Formula; Space group; System; Theory; Remark; Result; experiment
triclinic Li6Co5(P2O7)4; #2; -; r²SCAN+U; the magnetic order is undecided; total magnetic moment per atom 0.06 μB/atom; -
CaHf(BO3)2; R-3; (01-12) surface; r2SCAN meta-GGA; -; ionization potential 7.80 eV; -
MgTa2O4; Pnnm; -; r2SCAN meta-GGA; -; total magnetic moment per atom 0.00 μB/atom; -
monoclinic Cu2HgSiSeS3; #8; -; HSE06 hybrid DFT; -; "theoretical smallest direct band-gap energy E_g,dir 1.42 eV; theoretical energy gap including spin-orbit interaction 1.42 eV"; -
Mg4TeSe3; R-3m; (01-18) surface; r²SCAN+rVV10; -; specific surface energy 0.48 J/m²; -
monoclinic CuAlTeS (11-1) surface; #9; -; r2SCAN meta-GGA; -; specific surface energy 0.46 J/m²; -
orthorhombic BaTb2NiO5; #71; -; r²SCAN+U; -; mean atomic volume 13.8 Å^3/atom; volume 13.90 Å³/atom (diffraction)
AgRhS2; R3m; -; r2SCAN meta-GGA; -; "mass density 6.28 g/cm3; energy above the convex hull of competing phases 38 meV atom⁻¹; cohesive energy (E_coh) 3.98 eV per atom"; -
orthorhombic RuIr5 (151) surface; #65; -; r2SCAN meta-GGA; -; WF 5.25 eV; -
trigonal CaCd2P2; #164; -; HSE06 with spin-orbit coupling where it matters, averaged at 300 K, over all directions; -; avg. m_h* at the HSE06 level 0.56 mₑ; -
Ti8GeSi7; P-1; (11-1) surface; r2SCAN meta-GGA; -; specific surface energy 1.90 J/m²; -
η-carbide W4Co2C; -; -; r2SCAN meta-GGA; -; "mass density 16.13 g/cm3; energy above the convex hull of competing phases 50 meV atom⁻¹; cohesive energy (E_coh) 6.99 eV per atom; DOS(E_F) 0.42 per eV per atom"; -
cubic perovskite KPaO3; -; -; r2SCAN meta-GGA; -; high-frequency dielectric constant ε_∞ (r2SCAN) 4.11; -
orthorhombic In5P3S3; #25; neutral vacancy on the S sublattice (V_S), S-rich; r²SCAN+rVV10; -; defect formation energy 1.37 eV; -
Nb4MoSn2Si; I4/mcm; (211) surface; r2SCAN meta-GGA; -; WF 3.89 eV; -
rhombohedral Ag3AuS2 (02-21) surface; #166; -; r2SCAN meta-GGA; -; specific surface energy 0.23 J/m²; -